At the PBE level, M-yttrium tantalate shows a formation energy of -3.26 eV/atom. Experiment gives it a formation enthalpy of -2067 kJ/mol (powder, 298 K, oxide melt solution calorimetry).
According to r²SCAN+U+rVV10, Cs3Mn2F9 (cesium manganese fluoride) [C2] has a formation energy of -2.97 eV/atom.
At the r2SCAN level, Ca2TiReO6 [P-1] shows a magnetic moment of 0.00 μB/atom.
At the r2SCAN level, PdPtS2 (palladium platinum sulfide) [Pmmm] (non-spin-polarized) shows a formation energy of -0.50 eV/atom.
According to r2SCAN, FeRuO3F2 [Cc] has a calculated band gap of 0.57 eV.
According to HSE06, PbLu2O4 (lead lutetium oxide) [Cmcm] has a magnetic moment of 0.00 μB/atom.
At the r2SCAN level, GaAl3O6 (gallium aluminum oxide) [Pmn21] shows a magnetic moment of 0.00 μB/atom.
At the r²SCAN+U+rVV10 level, Rb2CuMnBr6 (rubidium copper manganese bromide) [P4/mnc] shows a formation energy of -1.31 eV/atom.
At the r²SCAN+rVV10 level, LaAcBiI5 (lanthanum actinium bismuth iodide) [C2/m] shows a formation energy of -1.59 eV/atom.
At the r²SCAN+rVV10 level, ErPdSb [F-43m] shows a formation energy of -1.24 eV/atom.
According to r²SCAN+U, dinickel trioxide [C2/m] has a density of 5.87 g/cm³ and a states at Fermi level of 0.27 per eV per atom. When Ni2O3 (phase not stated) is measured, the density is 4.83 g/cm³.
At the r2SCAN level, intermetallic TiCd [P4/nmm] shows a density of 7.10 g/cm³, an energy above competing phases of -9 meV/atom, a cohesive energy of 2.95 eV/atom and a states at Fermi level of 0.57 per eV per atom.
At the PBE level, intermetallic Y2Ir3PtGa4 [P-4m2] shows a density of 11.12 g/cm³, an energy above competing phases of 20 meV/atom, a cohesive energy of 5.40 eV/atom and a states at Fermi level of 0.47 per eV per atom.
At the r2SCAN level, intermetallic Ta5W3 [P4/mmm] shows a formation energy of -0.09 eV/atom.
At the r²SCANh level, AuScO2 (gold scandium oxide) [R-3m] shows a formation energy of -2.45 eV/atom.
According to HSE06, Pt3BrCl5 [P21] has a calculated least direct gap of 2.54 eV.
At the HSE06 level, silver(I) selenide [Cmcm] shows a calculated least direct gap of 1.60 eV. In experiments on Ag2Se (P212121), the band gap is 0.07 eV (approximate).
According to r2SCAN, intermetallic Ca2LaRu [Pnma] has a formation energy of -0.16 eV/atom.
At the HSE06 level, AuTaN2 (gold tantalum nitride) [R-3m] shows a calculated least direct gap of 0.93 eV.
At the r2SCAN level, intermetallic KAgBi [P-6m2] shows a volume of 29.2 Å³/atom.
At the HSE06 level, Cs2CaMoF6 (cesium calcium molybdenum fluoride) [Fm-3m] shows a calculated band gap of 2.16 eV.
At the r2SCAN level, GeB4O7 [P1] shows a volume of 8.5 Å³/atom.
At the r2SCAN level, Ca4Co3H12 (calcium cobalt hydride) [Im-3m] shows a density of 3.35 g/cm³, an energy above competing phases of 8 meV/atom, a cohesive energy of 3.20 eV/atom and a states at Fermi level of 0.08 per eV per atom.
At the a Pourbaix diagram (r²SCAN+U, with tabulated energies of ions and oxides) level, cobalt(III) oxyhydroxide [R3m] shows a largest share of its atoms other than O and H that dissolve or leave as gas at pH 14 from 0.6 to 1.5 V of 100 %, a volume of the solids with oxygen that it turns into where it is least stable at pH 14 from 0.6 to 1.5 V, over its own of 0.0 and a largest driving force to decompose in water at pH 14 from 0.6 to 1.5 V of 0.04 eV per atom.